Task: estimate the SG4 result for cubic BaPbO₃ (Pm3̄m, No. 221).
Answer: V/N 15.7 Å³/atom
When BaPbO3 (C2/m) is measured, the volume is 15.47 Å³/atom (diffraction).

Q: What does r²SCAN give for LaYTl₂S₄ (P2/m, No. 10) (under biaxial strain of +2.4% in the (001) plane)?
A: The unit cell dimension a is 7.365 Å, the b is 4.247 Å, the unit-cell edge length c is 7.712 Å, the density is 5.553 g/cm3, the ⟨dNN⟩ is 2.932 Å and the minimum first-shell distance around S is 2.785 Å.

Q: What does r²SCAN give for Y₆SnSiC₂ (Fm3̄m, No. 225)?
A: The unit cell dimension a is 9.688 Å, the density is 5.144 g/cm3, the ⟨dNN⟩ is 2.623 Å and the average distance from Y to its 2 nearest neighbors is 2.422 Å.

Q: What does MACE-MPA-0+D3(BJ) (machine-learned potential) give for Mg₃BeN₂O (P4/mmm, No. 123)?
A: The lowest ω_opt(Γ) (< 0 if imaginary) is 184.2 cm^-1.